{"compound": "high quartz (SiO₂)", "method": "DFT-r2SCAN", "mean atomic volume [Å³ per atom]": 13.7, "measured": "volume = 13.23 Å³/atom (diffraction)"}
{"compound": "AgInTe0.5S1.5", "space_group": "I-42d", "system": "random alloy", "method": "r2SCAN+rVV10", "mean atomic volume [Å³ per atom]": 26.2}
{"compound": "ScMg₀.₇₃₃Al₀.₂₆₇", "space_group": "No. 221", "system": "substitutionally disordered alloy", "method": "DFT-r2SCAN", "mean atomic volume [Å³ per atom]": 22.0}
{"compound": "TiSb₃S₈", "space_group": "No. 166", "method": "r2SCAN+rVV10", "mean atomic volume [Å³ per atom]": 22.9}
{"compound": "Y₁.₅Sc₀.₅O₃", "space_group": "No. 206", "system": "substitutionally disordered alloy", "method": "DFT-r2SCAN", "mean atomic volume [Å³ per atom]": 14.1}
{"compound": "HfTiN2", "space_group": "I41/amd", "method": "DFT-r2SCAN", "mean atomic volume [Å³ per atom]": 10.7}
{"compound": "BiZn₂VO₆", "space_group": "No. 2", "method": "DFT-r2SCAN", "mean atomic volume [Å³ per atom]": 13.0}
{"compound": "Sr₂Cu₀.₇₅Pd₀.₂₅O₃", "space_group": "No. 71", "system": "substitutionally disordered alloy", "method": "DFT-r2SCAN", "mean atomic volume [Å³ per atom]": 14.6}
{"compound": "Lu2Ti0.7Sn1.3O7", "space_group": "Fd-3m", "system": "random alloy", "method": "DFT-r2SCAN", "mean atomic volume [Å³ per atom]": 12.1}
{"compound": "PbSe₀.₂₄₄S₀.₇₅₆", "space_group": "No. 225", "system": "substitutionally disordered alloy", "method": "r2SCAN+rVV10", "mean atomic volume [Å³ per atom]": 26.9}
{"compound": "B27 YCu", "method": "DFT-r2SCAN", "mean atomic volume [Å³ per atom]": 21.5}
{"compound": "AlNb0.1Ta0.9O4", "space_group": "C2/m", "system": "random alloy", "method": "DFT-r2SCAN", "mean atomic volume [Å³ per atom]": 11.8}
{"compound": "ScTi₄N₅", "space_group": "No. 71", "method": "DFT-r2SCAN", "mean atomic volume [Å³ per atom]": 9.8}
{"compound": "BaSrRu₂Si₂", "space_group": "No. 99", "method": "r2SCAN+rVV10", "mean atomic volume [Å³ per atom]": 26.8}
{"compound": "C₅H₇AgO₂", "space_group": "No. 14", "method": "r2SCAN+rVV10", "mean atomic volume [Å³ per atom]": 8.7}
{"compound": "V3Si0.5Sb0.5", "space_group": "Pm-3n", "system": "random alloy", "method": "DFT-r2SCAN", "mean atomic volume [Å³ per atom]": 13.8}
{"compound": "RhHfTe₄", "space_group": "No. 10", "method": "r2SCAN+rVV10", "mean atomic volume [Å³ per atom]": 28.1}
{"compound": "SrV₃O₈", "space_group": "No. 12", "method": "r2SCAN+U", "mean atomic volume [Å³ per atom]": 14.1}
{"compound": "Ca2RuSbO7", "space_group": "Fd-3m", "system": "random alloy", "method": "DFT-r2SCAN", "mean atomic volume [Å³ per atom]": 12.3}
{"compound": "Rb2CaMgBr6", "space_group": "Fm-3m", "method": "r2SCAN+rVV10", "mean atomic volume [Å³ per atom]": 32.4}
{"compound": "Pt₀.₈₅₇Mo₀.₁₄₃S₂", "space_group": "No. 164", "system": "substitutionally disordered alloy", "method": "r2SCAN+rVV10", "mean atomic volume [Å³ per atom]": 19.0}
{"compound": "AlN", "method": "DFT-r2SCAN", "mean atomic volume [Å³ per atom]": 10.4, "measured": "volume = 10.43 Å³/atom (diffraction)"}
{"compound": "Na14Mg2Te9", "space_group": "P-3", "method": "r2SCAN+rVV10", "mean atomic volume [Å³ per atom]": 32.9}
{"compound": "Sm₃DyHo₄", "space_group": "No. 31", "method": "DFT-r2SCAN", "mean atomic volume [Å³ per atom]": 33.0}